Formula; Space group; System; Method; Volume [A^3/atom]; measured
V2B2O5; #2; -; r2SCAN+U; 10.1; -
PtSiO4; #30; -; DFT-r2SCAN; 9.2; -
Ga2SiO5; #62; without spin polarization; DFT-r2SCAN; 11.2; -
ZnPd2SiO5; #17; without spin polarization; DFT-r2SCAN; 12.3; -
Fr2HgO2; #139; -; DFT-r2SCAN; 30.2; -
AgSbTeO6; #163; -; r2SCANh; 13.8; -
BaV3NS4; Pmmn; no spin; DFT-r2SCAN; 17.8; -
Sn(OH)Br; #143; -; r2SCAN+rVV10; 19.2; -
NiGaSbS4; #6; -; r2SCAN+rVV10; 21.4; -
Cd2AsI; I-42d; -; r2SCAN+rVV10; 33.3; -
delta-NiIn; -; -; DFT-r2SCAN; 15.1; -
Al2CrO5; #63; -; DFT-HSE06; 9.8; -
IrZn4C3; #2; -; DFT-r2SCAN; 12.9; -
CuNbO3(CO2); #2; without spin polarization; r2SCAN+rVV10; 13.9; -
rhombohedral BiAlO3; -; -; DFT-r2SCAN; 11.1; -
Li12AgTi5Si6O29; #99; -; DFT-HSE06; 10.4; -
Zn3TeO6 (zinc orthotellurate); #146; -; r2SCANh; 10.6; Zn3TeO6 (C2/c): volume 11.32 Å³/atom (293 K, diffraction)
TaF (tantalum monofluoride); #166; -; DFT-r2SCAN; 14.4; -
MgNi2Pd9Te2; #6; -; DFT-r2SCAN; 15.9; -
CaSb2Se3S; #62; without spin polarization; r2SCAN+rVV10; 28.0; -
Li2CoSn5; #5; -; DFT-r2SCAN; 23.7; -
SrW5Ge3; P4/mmm; -; DFT-r2SCAN; 17.7; -
Na2AgLuBr6; #163; without spin polarization; r2SCAN+rVV10; 29.2; -
Zn2O; I-4m2; -; DFT-r2SCAN; 15.2; -